[DFT-r2SCAN] Ga₄AlBN₆ (P3m1, No. 156): cell volume per atom = 10.3 Å3/atom
[PET-OMat-S (machine-learned potential)] rutile TiO2 (P42/mnm), at 3 GPa: cell volume per atom = 10.5 Å3/atom [lab value: TiO2 (P42/mnm) at ambient pressure: volume 10.41 Å³/atom (diffraction)]
[DFT-r2SCAN] rocksalt TaN: cell volume per atom = 10.7 Å3/atom [lab value: TaN (P6/mmm): volume 11.31 Å³/atom (diffraction)]
[DFT (LDA)] Li2InN (Cmcm) (remark: doubtful: it relaxed to a cell whose proportions differ from the given one's by over 8%): cell volume per atom = 12.5 Å3/atom
[MEAM (force field)] AlN (F4̄3m, No. 216), (110)-plane biaxial strain: -1.6%: cell volume per atom = 10.3 Å3/atom [lab value: unstrained AlN (P63mc): volume 10.43 Å³/atom (diffraction)]
[DFT-PBEsol] NbNi9Ga2 (P4/mmm): cell volume per atom = 11.3 Å3/atom
[DFT-r2SCAN] K₂TaVO₆ (P4/mmm, No. 123): cell volume per atom = 11.9 Å3/atom
[DFT-r2SCAN] TiRuO₄ (P4̄2₁m, No. 113), (100)-plane biaxial strain: +0.5%: cell volume per atom = 10.5 Å3/atom
[PET-MAD-S 1.6 (machine-learned potential)] HfSe₂ (P2₁/c, No. 14): cell volume per atom = 23.6 Å3/atom
[DFT-PBEsol] MnSn (P2₁3, No. 198): cell volume per atom = 16.4 Å3/atom
[PET-OMAD-S (machine-learned potential)] Ba₂OsH₆ (Fm3̄m, No. 225): cell volume per atom = 14.1 Å3/atom
[MACE-MPA-0 (machine-learned potential)] Ba2NbSnO6 (Pmm2) (remark: doubtful): cell volume per atom = 14.8 Å3/atom
[PET-OMat-S (machine-learned potential)] Ti₃Mo₃Al₂C₄ (P3m1, No. 156), (101̄0)-plane biaxial strain: -1%: cell volume per atom = 12.4 Å3/atom
[rVV10] WMo3Te8 (P-6m2): cell volume per atom = 26.6 Å3/atom
[DFT-PBE] K₂PtH₄ (I4/mmm, No. 139), -1.6% [100] uniaxial strain: cell volume per atom = 18.7 Å3/atom
[PET-MAD-S 1.6 (machine-learned potential)] Nb3CN2 (P-3m1), -1.2% biaxial strain in the (0001) plane: cell volume per atom = 11.0 Å3/atom
[SevenNet-l3i5 (machine-learned potential)] Sr₃Ti₂SnO₉ (P4/mmm, No. 123), (001)-plane biaxial strain: +4.5%: cell volume per atom = 13.7 Å3/atom
[PW91] Cd₃Y₂In₃ (P6̄m2, No. 187): cell volume per atom = 27.5 Å3/atom
[PET-OMat-S (machine-learned potential)] NbMoO₅ (Amm2, No. 38), (010)-plane biaxial strain: +2%: cell volume per atom = 14.5 Å3/atom
[rev-vdW-DF2] ordered Ge₀.₅Si₀.₅P₀.₅As₀.₅ (R3m, No. 160): cell volume per atom = 21.1 Å3/atom
[DFT-PBE] Na2KScF6 (Fm-3m): cell volume per atom = 18.2 Å3/atom
[WC] wurtzite BP: cell volume per atom = 11.8 Å3/atom [lab value: BP (F-43m): volume 11.68 Å³/atom (diffraction)]
[DFT-PBE] ordered Hf₀.₅Zr₀.₅O₂ (P4̄m2, No. 115), at 5 GPa: cell volume per atom = 11.0 Å3/atom
[PET-OMAD-S (machine-learned potential)] BiPO₄ (Cmmm, No. 65): cell volume per atom = 11.6 Å3/atom [lab value: BiPO4 (P21/m): volume 13.44 Å³/atom (diffraction)]